C6H8CuN6O8 (P21/c): theory against experiment

Volume
- measured: 9.29 Å³/atom (293 K, diffraction)
- calculated, r2SCAN+rVV10: 8.81 Å³/atom